DFT results

## (001)-oriented tetragonal LiGaO2 surface (space group No. 141), slab thickness = 4.3 Å
LDA results
remark: doubtful: it includes the strain energy of another functional's geometry
surface energy σ: 1.40 J/m²

## (001)-oriented rutile HfO2 surface (space group No. 136), slab thickness = 4.9 Å
vdW-DF-C09 results
remark: doubtful: it includes the strain energy of another functional's geometry
surface energy σ: 2.62 J/m²

## (110)-oriented zinc-blende SiSn surface, H-capped slab of thickness 10.7 Å
SevenNet-l3i5 (machine-learned potential) results
surface formation energy with respect to the bulk and H2 molecules: 0.538 J/m²

## monoclinic K2MoO4 (space group No. 12)
PBEsol results
mean atomic volume: 18.0 Å3/atom
measured: volume = 18.21 Å³/atom (diffraction)

## hexagonal InGaO3
r2SCAN results
computed widest band gap in the vicinity of the Fermi level: 2.171 eV
computed energy gap between occupied and unoccupied states: 2.171 eV
measured: InGaO3 (β-Ga2O3 type, C2/m): band gap = 3.3 eV (approximate)

## ZrAl3 (space group C2/m), Hf substituting for Zr, 1 in 8
PBEsol results
substitution energy E_sub: 0.37 eV

## zinc-blende InP (space group F-43m), (110) surface, 16.9 Å film
PBE results
IP: 5.18 eV
measured: ionisation energy = 5.69 eV (zincblende, (110) face, 300 K, photoemission)

## monoclinic ZrSnS4 (space group No. 10), substitutional P on the S site (next to 2 Sn and 1 Zr), 25% P-doped
PBE+D3(BJ) results
length of lattice vector a: 5.217 Å
lattice constant b: 3.680 Å
unit-cell edge length c: 6.715 Å
⟨dNN⟩ (dopant site, 3-fold coordination): 2.643 Å
volumetric strain based on volume per atom: -4.689 %

## (11-20)-oriented trigonal In2GaAs3 surface (space group No. 156), slab thickness = 6.3 Å
r2SCAN results
IP: 5.16 eV

## hexagonal Cu2InGaO4 (space group No. 187)
PBE results
length of lattice vector a: 3.186 Å
unit-cell edge length c: 23.29 Å

## (11-20)-oriented rhombohedral MgHgSe2 surface (space group No. 160), slab thickness = 4.3 Å
r2SCAN results
surface energy σ: 0.30 J/m²

## CoRu2Al3 (space group P-3m1)
WC results
mean atomic volume: 12.7 Å3/atom

## (010)-oriented orthorhombic ZrTiSi4 surface (space group No. 59), slab thickness = 5.4 Å
r2SCAN results
workfunction: 4.40 eV

## (010)-oriented orthorhombic Ni2GeSi surface (space group No. 26), slab thickness = 11.2 Å
r2SCAN results
electronic DOS in a window of about ±0.2 eV centered on the Fermi energy: 0.472 states/eV per atom

## (100)-oriented tetragonal FeCl2 surface (space group No. 136), slab thickness = 14.9 Å
PBE results
remark: not the ground state
net spin moment: 1.33 μB per atom

## WVS4 (space group P-6m2), Sb substituting for W, 1 in 4
r2SCAN results
remark: doubtful: it includes the strain energy of another functional's geometry
substitution energy E_sub: 5.65 eV

## MnP2GeSe6, neutral Se vacancy defect in a sheet, calculated in a cell of 30 atoms
PBEsol results
remark: doubtful
electron affinity χ: 4.57 eV

## TaNbW2 (space group P2/m), neutral Nb vacancy, 32-atom cell
PBEsol results
mean radial shift ⟨Δr⟩ of the defect's first neighbours (negative if inward): -0.076 Å
maximum displacement of a host atom from its unrelaxed position: 0.112 Å

## PbFI (space group P4/nmm)
HSE06@PBE results
computed lowest direct bandgap: 2.517 eV

## rhombohedral YSc2Al2N5 (space group No. 160), substitutional C on the N site (site 2 of 5), 20% C-doped
LDA results
computed energy gap between occupied and unoccupied states: 0.000 eV

## orthorhombic TiNbSi4 (space group No. 22)
PBEsol results
electronic DOS in a window of about ±0.4 eV centered on the Fermi energy: 0.276 states/eV per atom

## orthorhombic La2Zn6SnGe2 (space group No. 38)
PBEsol results
ΔHf: -0.44 eV per atom

## Co3NiSi4 (space group R3)
r2SCAN results
electronic DOS in a window of about ±0.4 eV centered on the Fermi energy: 0.338 states/eV per atom

## (110)-oriented cubic VCoSi surface (space group No. 216), slab thickness = 7.7 Å
PBEsol results
workfunction: 4.19 eV

## (010)-oriented monoclinic TaNbP2 surface (space group No. 7), slab thickness = 14.1 Å
optB88-vdW results
remark: doubtful: it includes the strain energy of another functional's geometry
surface energy σ: 2.49 J/m²

## VSiC2 (space group P3m1), P substituting for C (next to 1 Si and 3 V), 25% P
PBEsol results
electronic DOS in a window of about ±0.4 eV centered on the Fermi energy: 0.621 states/eV per atom
spin polarisation near the Fermi level: 3.30 %
total spin magnetic moment of the cell: 0.413 μ_B
largest single-site spin moment (m_max): 0.225 μ_B

## rhombohedral PtHg2GaPb2 (space group No. 166), neutral Pt-on-Ga antisite defect, 24 atoms per supercell, pure elements as reference
PBE results
ΔEf: -0.10 eV

## YCl (space group R-3m)
PBE+D3(BJ) results
length of lattice vector a: 3.682 Å
unit-cell edge length c: 27.95 Å
D_calc: 3.775 g/cm3
⟨dNN⟩: 2.760 Å
average interlayer spacing: 9.315 Å

## (11-20)-oriented alpha-GeTe surface, slab thickness = 6.2 Å
HSE06@PBE results
computed lowest direct bandgap: 1.042 eV

## (11-20)-oriented trigonal TaSi2C2Sn surface (space group No. 156), slab thickness = 6.2 Å
PBE results
remark: doubtful: the gap is so narrow that the bands may be crossed or inverted
computed lowest direct bandgap: 0.093 eV

## monoclinic Hf2TiSe6 (space group No. 12)
LDA results
electronic DOS in a window of about ±0.2 eV centered on the Fermi energy: 0.150 states/eV per atom

## YNi2Si2 (space group I4/mmm), (100) surface, 6.0 Å film
r2SCAN results
remark: doubtful: it includes the strain energy of another functional's geometry
surface energy σ: 1.94 J/m²